Crystal & Symmetry & Case & Functional & Volume per atom [Å³ per atom] & experimental value \\
\hline
Pb$_{2}$CGe & Fmm2 & - & SevenNet-0 (machine-learned potential) & 28.9 & - \\
Zn4GeSe5 & I4 & - & HSEsol & 20.0 & - \\
D022 VPd3 & I4/mmm & - & MEAM (force field) & 14.5 & volume = 14.34 Å³/atom (diffraction) \\
Ti-Mo-Pt compound Ti$_{3}$Mo$_{2}$Pt & P4/mmm & at a pressure of 4 GPa & HSE06 & 15.2 & - \\
Pb$_{4}$MgSSe$_{4}$ & R3m & - & vdW-DF2 & 38.1 & - \\
NiAs-type SnIr & - & at a pressure of 6 GPa & optB86b-vdW & 18.9 & SnIr (P63/mmc) at ambient pressure: volume = 19.05 Å³/atom (diffraction) \\
sodium azide & C2/m & - & PBEsol & 14.5 & - \\
Co$_{2}$SbAsS$_{2}$ & P2$_{1}$ & - & rev-vdW-DF2 & 15.4 & - \\
Mg-Ir-Zn compound MgIrZn$_{2}$ & P4/mmm & - & HSE06 & 14.7 & - \\
Pt-Cu-Al compound PtCuAl$_{2}$ & I$\bar{4}$m2 & - & r2SCAN+rVV10 & 13.6 & - \\
Co-Ni-Al-In compound Co$_{4}$Ni$_{2}$Al$_{3}$In$_{3}$ & I4/mmm & - & r2SCAN & 13.4 & - \\
Zr3Cu2AuAl3 & P-62m & - & PET-MAD-S 1.6 (machine-learned potential) & 17.2 & - \\
Ni-Cu compound NiCu$_{2}$ & P$\bar{3}$m1 & uniaxial strain ε = +1.5% along [11$\bar{2}$0] & MEAM (force field) & 11.5 & - \\
B$_{3}$N$_{2}$As & I$\bar{4}$m2 & at a pressure of 5 GPa & GFN1-xTB (tight binding) & 8.1 & - \\
Tl$_{2}$Al$_{2}$SSe$_{3}$ & P3m1 & -1% isotropic strain within the (0001) plane & PET-OMat-S (machine-learned potential) & 23.3 & - \\
cubic zinc(II) sulfide & - & - & PET-MAD-S 1.6 (machine-learned potential) & 19.6 & volume = 20.51 Å³/atom (diffraction) \\
copper mercury oxide Cu$_{2}$HgO$_{3}$ & R$\bar{3}$m & - & r2SCAN+D3(BJ)-ATM & 11.4 & - \\
YCuSnSeS2 & Cc & - & SevenNet-l3i5 (machine-learned potential) & 22.8 & - \\
barium arsenide BaAs$_{2}$ & C2/c & - & AM05 & 27.7 & BaAs2 (Pc): volume = 28.99 Å³/atom (diffraction) \\
Sn$_{4}$Ge$_{7}$Si & P3m1 & -1% isotropic strain within the (0001) plane & r2SCAN & 26.1 & - \\
magnesium lutetium nitride MgLu$_{3}$N & Pm$\bar{3}$m & - & PBEsol & 20.5 & - \\
HgCdSTe & Cm & - & r2SCAN & 30.2 & - \\
Cu$_{2}$AgPS$_{4}$ & Pmn2$_{1}$ & -0.8% isotropic strain within the (001) plane & PBEsol & 17.7 & - \\
Sr-Ni compound Sr$_{2}$Ni$_{3}$ & P$\bar{3}$m1 & - & r2SCAN & 25.0 & - \\